PBEsol run on ScSi2TaO8 (I-4m2), -0.75% biaxial strain in the (110) plane finished: electron effective mass m* = 1.56 m_e
r2SCAN+rVV10 run on SeICl (R-3) finished: electron effective mass m* = 1.12 m_e
PBEsol run on ordered Ba0.5Ca0.5TiO3 (Imm2), -2% biaxial strain in the (001) plane finished: electron effective mass m* = 0.76 m_e
GLLB-SC run on alpha-Ga2O3, +2% uniaxial strain along [0001], other dimensions held finished: electron effective mass m* = 0.27 m_e [lab value: Ga2O3 (alpha (corundum, rhombohedral), R-3c): electron mass 0.316 m_e (film, along c, infrared ellipsometry)]
LDA run on In3AlN4 (Pm), -2% uniaxial strain along [100] finished: electron effective mass m* = 0.08 m_e
PBE run on Si2GeO6 (C222) finished: electron effective mass m* = 0.54 m_e
PBE run on ordered Sn0.5Si0.5O2 (I4_1md), +0.5% uniaxial strain along [001] finished: electron effective mass m* = 0.26 m_e
WC run on ordered AlP0.75Sb0.25 (Cm), +2.4% shear strain between [010] and [001] (remark: doubtful) finished: electron effective mass m* = 0.32 m_e
SCAN run on Na3NbO8 (I-42m) finished: electron effective mass m* = 2.39 m_e
rev-vdW-DF2 run on Sc2Ge2Te5 (P-3m1) finished: electron effective mass m* = 0.50 m_e
vdW-DF-C09 run on ordered W0.5Mo0.5S2 (R3m), +3% uniaxial strain along [11-20] finished: electron effective mass m* = 0.65 m_e
PBE+D3 run on BeS2 (Cccm), +4.5% biaxial strain in the (001) plane, other dimensions held finished: electron effective mass m* = 0.28 m_e
PBE run on ordered Cs0.5Na0.5F (R-3m) finished: electron effective mass m* = 0.44 m_e
LDA run on AlB7As8 (Imm2) finished: electron effective mass m* = 0.21 m_e
PBEsol run on Ba3Ti2SnO9 (P4/mmm) finished: electron effective mass m* = 0.64 m_e
r²SCAN run on Mg2ScNbO6 (P4/mmm) finished: electron effective mass m* = 0.34 m_e